DFT results

We ran r2SCAN+rVV10 on rubidium platinum selenide (RbPt2Se3) (space group R-3m, no. 166) and found that its crystallographic density D_x is 7.52 g/cm^3, its E_compound − E_competing phases is -42 meV/atom and its E_coh is 4.26 eV atom⁻¹.
When cesium auride oxide (space group Pm-3m, no. 221) is calculated with r2SCAN+rVV10, the V/N is 37.2 Å³ per atom. Experiment gives Cs3AuO (P63/mmc) a volume of 37.49 Å³/atom (diffraction).
We ran hybrid DFT (HSE06) on Sn2TeBr2 (space group R-3m) and found that its calculated band gap E_g is 1.60 eV.
When YScS3 (space group Pnma) is calculated with DFT (r2SCAN), the total magnetic moment per atom is 0.00 μ_B/atom.
When magnesium cadmium arsenide (Mg5CdAs) (space group P4/mmm, no. 123) is calculated with r2SCAN+rVV10, the crystallographic density D_x is 3.38 g/cm^3, the E_compound − E_competing phases is 139 meV/atom, the E_coh is 2.10 eV atom⁻¹ and the DOS at the Fermi level is 0.36 per eV per atom.
When praseodymium magnesium phosphide (PrMg2P2) (space group P-3m1, no. 164) is calculated with DFT (r2SCAN) (remark: 4f moments left out), the total magnetic moment per atom is 0.00 μ_B/atom.
We ran hybrid DFT (HSE06) on La3Ga5SiO14 (space group P3) and found that its calculated minimum direct band gap is 5.54 eV.
When strontium phosphide (SrP2) (space group P21/c, no. 14) is calculated with DFT (r2SCAN), the electron DOS mass is 0.65 m_0, the m*_e along the lightest axis is 0.30 m_0, the electron effective mass in the heaviest direction is 1.04 m_0, the splitting between the lowest and next conduction bands at the conduction band minimum is 0.28 eV, the hole DOS mass is 1.43 m_0 and the lowest hole effective mass in any crystal direction is 0.55 m_0.
We ran a learned potential, Reuss's bound at 300 K, on a structure that the potential relaxed and DFT didn't on strontium nickel boride (SrNi12B6) (space group R-3m, no. 166) and found that its K_R (300 K, MLIP) is 172.5 GPa.
We ran DFT (r2SCAN) on CdCaSi2O6 (space group C2/c, no. 15) and found that its V/N is 12.2 Å³ per atom.
We ran r2SCAN+rVV10 on Ag4BrF2 (space group P4/mmm) and found that its ΔE_f is -0.63 eV atom⁻¹.
When PbCN2 (space group Pnma) is calculated with r2SCAN+rVV10, the lowest optical phonon frequency at Γ is 16 1/cm and the highest Γ-point phonon frequency including LO–TO splitting is 2164 1/cm.
When RbBr2Cl (space group Pnma, no. 62) is calculated with r2SCAN+rVV10, the pressure coefficient of the mean refractive index is 57.44 10⁻³ per GPa, the largest stress-optical coefficient is 84.8 per TPa, the maximum acousto-optical figure of merit n⁶p²/(ρv³) for longitudinal sound waves is 158.7 10⁻¹⁵ s³/kg and the maximum Brillouin figure of merit n⁷p²/(ρv) is 2009.4 10⁻⁹ m² s/kg.
We ran r2SCAN+rVV10 on magnesium aluminum telluride (MgAl2Te4) (space group R-3m, no. 166) and found that its V/N is 30.9 Å³ per atom.
We ran r2SCAN+rVV10 on the Zr-Bi compound ZrBi (space group Pm-3m, no. 221) and found that its ΔE_f is -0.32 eV atom⁻¹.
When NO2H3F4 (space group R3, no. 146) is calculated with rev-vdW-DF2, the total magnetic moment per atom is 0.00 μ_B/atom.
We ran DFT (PBEsol) on Li2BeGe (space group P63/mmc) and found that its Allen–Dynes logarithmic average frequency is 35.5 meV and its λ_ep⟨(ħω)²⟩ is 520 meV².
When GeAsTe (space group P-3m1, no. 164) (compare: mixture) is calculated with BEEF-vdW against the same mixture, the E(compound) − E(competing-phase mixture) in BEEF-vdW is 28 meV/atom.
We ran DFT (r2SCAN) on aluminum rhodium oxide (AlRhO3) (space group P63/mmc, no. 194) and found that its ΔE_f is -2.12 eV atom⁻¹.
We ran DFT (r2SCAN) on dysprosium gold aluminum silicide (Dy2AuAl6Si4) (space group R-3m, no. 166) and found that its ΔE_f is -0.44 eV atom⁻¹.
When InI (space group Pm-3m) is calculated with r2SCAN+rVV10 with independent particles and HSE06's gap, the electronic contribution to the relative permittivity at the independent-particle level is 8.01, the polarization anisotropy of the absorption onset is 0.00 eV, the maximum theoretical power conversion efficiency (PCE) of a solar absorber layer 30 nm thick is 4.8 % and the α at λ = 589 nm is 3.54 per μm. When InI (Cmcm) is measured, the electronic permittivity is 7.7.
We ran DFT (r2SCAN) on RaIrSb (space group P213) and found that its V/N is 30.4 Å³ per atom.
We ran DFT (r2SCAN) on stishovite (silica) (space group P42/mnm, no. 136) and found that its high-frequency relative permittivity is 3.26, its minimum optical vibrational frequency is 232 1/cm, its highest Γ-point phonon frequency including LO–TO splitting is 1060 1/cm and its dielectric factor 1/ε∞ − 1/ε0 in the Fröhlich coupling is 0.212. In the lab, SiO2 (amorphous) shows an electronic permittivity of 2.13 (293 K, square of refractive index).
When PbGe3Se4 (space group Pm, no. 6) is calculated with optB86b-vdW, the calculated band gap E_g is 0.65 eV.
When the Th-Pd compound Th2Pd (space group I4/mcm, no. 140) is calculated with DFT (r2SCAN), the V/N is 26.6 Å³ per atom. Experimentally, Th2Pd (I4/mcm) has a volume of 26.55 Å³/atom (diffraction).
We ran anisotropic Eliashberg theory in PBEsol on Pd2AgHg (space group I4/mmm) and found that its critical temperature within the anisotropic Migdal–Eliashberg formalism is 0.0 K.
When rubidium tin oxide (Rb2Sn2O3) (space group C2/c, no. 15) is calculated with r2SCAN+rVV10, the V/N is 22.6 Å³ per atom. Experimentally, Rb2Sn2O3 (R-3m) has a volume of 23.07 Å³/atom (diffraction).
When hafnium niobium tungsten nitride (HfNbWN5) (space group Cmc21, no. 36) is calculated with DFT (r2SCAN), the crystallographic density D_x is 8.41 g/cm^3 and the E_coh is 6.61 eV atom⁻¹.
We ran DFT (PBEsol) on the La-Mg-Zn compound LaMgZn (space group P-62m, no. 189) and found that its ΔE_f is -0.24 eV atom⁻¹.
We ran DFT (r2SCAN) on La2Zn2I (space group R-3m) and found that its total magnetic moment per atom is 0.00 μ_B/atom.
When Be3Rb4P3Br (space group P-6m2, no. 187) is calculated with r2SCAN+rVV10, the total magnetic moment per atom is 0.00 μ_B/atom.
We ran DFT (r2SCAN) on Sc2BC2 (space group I4/mmm, no. 139) and found that its electrical resistivity of a square nanowire 8 nm wide at 300 K (r2SCAN) is 19.0 micro-ohm cm.